Simulation summary

Task: estimate the vdW-DF2 result for monoclinic Bi4Te4SeS (P2/m).
Answer: directionally averaged hole effective mass (harmonic mean) 0.221 m0, Hill-averaged shear modulus G_H 13.42 GPa, polycrystalline Young's modulus (Hill) 33.82 GPa and VRH Poisson's ratio 0.260

Q: What does DFT-LDA give for Ga5P4As (I-4m2)?
A: The transverse wave speed c_T in a polycrystalline solid is 3.467 km/s and the θ_D from elastic constants is 420.4 K.

Task: estimate the hybrid DFT (HSE06) result for cubic Ba2GaTaO6 (Fm-3m).
Answer: VRH Poisson's ratio 0.274, polycrystalline P-wave velocity 6.096 km/s, transverse wave speed c_T in a polycrystalline solid 3.402 km/s and θ_D from elastic constants 479.2 K

Task: estimate the hybrid DFT (HSE06) result for tetragonal Ca3Ag2Si (P4/mmm) (lattice parameters set to Ca3Ag2Ga values).
Answer: near-Fermi-level density of states (DOS, window half-width ≈ 0.2 eV) 0.416 states/eV per atom

Task: estimate the SevenNet-0 (machine-learned potential) result for rhombohedral LiSmS2 (R-3m) (shear strain of +1.12% between the [0001] and [11-20] directions).
Answer: energy difference ΔE with respect to the unstrained lattice 0.095 meV/atom and shear stress 0.131 GPa

Q: What does PET-MAD-S 1.6+D3(BJ) (machine-learned potential) give for monoclinic MgZnCd2STe3 (Pm)?
A: The transverse wave speed c_T in a polycrystalline solid is 1.789 km/s and the θ_D from elastic constants is 193.0 K.

Q: What does hybrid DFT (HSE06) give for Cu3N (Pm-3m)?
A: The computed energy gap is 0.97 eV.
Experimentally, Cu3N (Pm-3m) has an optical gap of 1.92 eV (anti-ReO3, UV-vis absorption).

Task: estimate the DFT (PBEsol) result for cubic Fe3Ge (Pm-3n) (remark: doubtful: two programs disagree under PBEsol).
Answer: near-Fermi-level density of states (DOS, window half-width ≈ 0.4 eV) 0.751 states/eV per atom

Task: estimate the hybrid DFT (HSE06) result for monoclinic Li3TaO4 (C2/m).
Answer: computed smallest direct gap 4.417 eV
Experiment gives Li3TaO4 (alloy, Fm-3m) a smallest direct gap of 4.95 eV (diffuse reflectance).

Q: What does PET-MAD-S 1.6 (machine-learned potential) give for hexagonal Cu5Si (P-62m) ([11-20] axis strained uniaxially by -1%)?
A: The volume is 11.5 Å3/atom.

Task: estimate the PBEsol+D3 result for tetragonal Na2SbO3F (I4mm).
Answer: E_f -1.89 eV/atom

Q: What does MACE-MPA-0 (machine-learned potential) give for BaRhZn2 (R-3m)?
A: The lowest zone-center optical phonon frequency (negative if imaginary) is 42.66 1/cm.